Crystal; Space group; System; expt.; Theory; Result
BaTe2O6; Cmcm; -; -; r2SCAN meta-GGA; "lattice constant a 5.598 Å; lattice parameter b 12.87 Å; lattice constant c 7.363 Å; mass density 6.117 g/cm3; mean nearest-neighbor separation 2.008 Å; average bond length from Ba to its 10 closest atoms 2.987 Å"
GeSi₅; C2/m, monoclinic; Sb on the Si site (SbSi) (site 2 of 5), substitution level 1/30; -; GGA-PBEsol; "lattice constant a 14.37 Å; lattice parameter b 3.882 Å; lattice constant c 9.247 Å; average distance from the impurity site to the 4 nearest atoms 2.582 Å; volume change per atom 1.433 %"
tin(IV) sulfide; I4̄2d, tetragonal; -; SnS2 (hexagonal, P-3m1): density = 4.5 g/cm³; GGA-PBE; "lattice constant a 6.139 Å; lattice constant c 9.852 Å; mass density 3.271 g/cm3; mean nearest-neighbor separation 2.434 Å; smallest interatomic separation 2.434 Å"
Hf₃ZrO₈; Amm2, orthorhombic; -; -; GGA-PBEsol; "lattice constant a 3.561 Å; lattice parameter b 7.120 Å; lattice constant c 10.28 Å"
GeSi₃; C2, monoclinic; -; -; GGA-PBE; "lattice constant a 9.521 Å; lattice parameter b 6.748 Å; lattice constant c 6.742 Å; mass density 3.394 g/cm3; mean nearest-neighbor separation 2.370 Å; angle between the a and c axes of the conventional cell 134.9 deg"
Hf2ZrC3; P-3m1; Ta substituting for Zr, 1 in 4; -; GGA-PBE; "lattice constant a 3.285 Å; lattice constant c 8.047 Å; average distance from the impurity site to the 6 nearest atoms 2.283 Å; volume change per atom -1.432 %"
Al₂AsSb; Cm, monoclinic; Ge on the Al site (GeAl) (site 5 of 6), with 16.7% germanium; -; GGA-PBE; "lattice constant a 22.44 Å; lattice parameter b 4.220 Å; lattice constant c 7.286 Å; average distance from the impurity site to the 4 nearest atoms 2.697 Å; volume change per atom 1.454 %"
TiVC₂; P4/mmm, tetragonal; -; -; GGA-PBEsol; "lattice constant a 2.973 Å; lattice constant c 4.195 Å; mass density 5.500 g/cm3; mean nearest-neighbor separation 2.097 Å; smallest interatomic separation 2.097 Å"
HfRu₂IrO₈; Immm, orthorhombic; -; -; GGA-PBEsol; "lattice constant a 6.191 Å; lattice parameter b 6.476 Å; lattice constant c 6.552 Å"
Sn₂SiGe₃; P3m1, trigonal; In on the Sn site (InSn) (site 2 of 2), with 25% indium; -; GGA-PBEsol; "lattice constant a 4.149 Å; lattice constant c 10.44 Å; average distance from the impurity site to the 4 nearest atoms 2.639 Å; volume change per atom -0.396 %"
NbMo₃S₈; Pmm2, orthorhombic; P on the S site (PS) (site 1 of 4), substitution level 1/16; -; PBE+D3(BJ); "lattice constant a 3.188 Å; lattice parameter b 11.86 Å; lattice constant c 5.526 Å; average distance from the impurity site to the 3 nearest atoms 2.434 Å; volume change per atom -0.477 %"
WSiC₂; P6₃mc, hexagonal; -; -; GGA-PBE; "lattice constant a 3.107 Å; lattice constant c 11.28 Å; mass density 8.309 g/cm3; mean nearest-neighbor separation 1.944 Å; smallest interatomic separation 1.884 Å"
YTh3P7Cl; Cm; far pair; -; r2SCAN meta-GGA; "lattice constant a 14.54 Å; lattice parameter b 7.909 Å; lattice constant c 11.72 Å; closest separation of the Cl atom pair 5.281 Å"
alpha-SnO; P4/nmm; -; a = 3.802, c = 4.836 Å (litharge type (B10), 299 K); PBE+D3(BJ); "lattice constant a 3.838 Å; lattice constant c 4.748 Å"
CoPd; P6₃/mmc, hexagonal; -; -; GGA-PBEsol; "lattice constant a 2.652 Å; lattice constant c 8.430 Å; mass density 10.70 g/cm3; mean nearest-neighbor separation 2.605 Å; smallest interatomic separation 2.605 Å"
stishovite (SiO2); P42/mnm; -; a = 4.179, c = 2.665 Å (powder); GGA-PBEsol; "lattice constant a 4.194 Å; lattice constant c 2.683 Å"